DFT results

GFN1-xTB (tight binding) gives GeSi$_5$N$_8$ [I-4, #82] ((001) plane strained biaxially by -0.8%) a volume of 11 Å³ per atom.
GGA-PBEsol predicts that otavite (cadmium carbonate) [R-3c, #167] has a volume of 11 Å³ per atom. Experiment gives CdCO3 (R-3c) a volume of 11.39 Å³/atom (diffraction).
r2SCAN meta-GGA predicts that Re$_3$Mn$_3$In$_2$C$_2$ [P4mm, #99] (remark: not the ground state; doubtful) has a volume of 14 Å³ per atom.
MEAM (force field) gives Fe$_4$Co$_3$Ni [Im-3m, #229] ([111] axis strained uniaxially by -1%) a volume of 12 Å³ per atom.
GGA-PBEsol gives Mg$_3$Zn$_2$Se$_5$ [C2/m, #12] a volume of 20 Å³ per atom.
r2SCAN meta-GGA predicts that HgZn$_3$SeTe$_3$ [P3m1, #156] (at a pressure of 3 GPa) has a volume of 27 Å³ per atom.
GGA-PBEsol gives CsLiTa$_2$O$_6$ [Fm-3m, #225] (at a pressure of 2.5 GPa) a volume of 13 Å³ per atom.
MACE-MPA-0 (machine-learned potential) predicts that SrPbSc$_4$O$_8$ [Amm2, #38] has a volume of 13 Å³ per atom.
Stillinger-Weber (force field) gives 15R-zinc(II) sulfide ((0001) plane strained biaxially by -1%) a volume of 20 Å³ per atom. Measurements on unstrained ZnS (15-layer polytype, R3m) find a volume of 19.85 Å³/atom (diffraction).
GGA-PBEsol predicts that Mg2GeSiN4 [P21] (-0.5% biaxial strain in the (010) plane) has a volume of 11 Å³ per atom.
GGA-PBE gives Mo$_2$ZrN$_3$ [P-3m1, #164] ((0001) plane strained biaxially by +2%) a volume of 11 Å³ per atom.
EAM (force field) gives NiAg9Al2 [P-3m1] (at 2.5 GPa) a volume of 17 Å³ per atom.
GGA-PBEsol gives TiTaO$_4$ [Cmmm, #65] (at a pressure of 2.5 GPa) a volume of 11 Å³ per atom.
GGA-PBE predicts that CsV$_2$PtAu [P2$_1$/c, #14] has a volume of 27 Å³ per atom.
revPBE predicts that ZrHfCN [Cm, #8] ((010) plane strained biaxially by +1%) has a volume of 13 Å³ per atom.
PET-MAD-S 1.6 (machine-learned potential) predicts that GeSi$_2$C$_2$ [R3m, #160] ((0001) plane strained biaxially by +0.8%) has a volume of 13 Å³ per atom.
rev-vdW-DF2 predicts that GeSi$_5$C$_5$Sn [P3m1, #156] ((0001) plane strained biaxially by -2.4%) has a volume of 12 Å³ per atom.
GGA-PBE gives In2GaAlS6 [P-6m2] a volume of 22 Å³ per atom.
GGA-PBEsol gives KInHf$_2$Se$_6$ [Amm2, #38] (at a pressure of 4 GPa) a volume of 26 Å³ per atom.
r2SCAN meta-GGA predicts that Ba$_2$TiSnO$_6$ [Fm-3m, #225] has a volume of 13 Å³ per atom.
PET-OMat-S (machine-learned potential) predicts that B1 hafnium mononitride ((111) plane strained biaxially by +1.2%) has a volume of 12 Å³ per atom. In the lab, unstrained HfN (Fm-3m) shows a volume of 11.53 Å³/atom (diffraction).
PBE+D3(BJ) predicts that BiPF10 [P-1] (+3% biaxial strain in the (010) plane) has a volume of 16 Å³ per atom.
MACE-MPA-0 (machine-learned potential) predicts that Sr$_3$ZrHf$_2$O$_9$ [P4/mmm, #123] has a volume of 14 Å³ per atom.
GGA-PBEsol predicts that Li$_2$NiIn [F-43m, #216] has a volume of 14 Å³ per atom.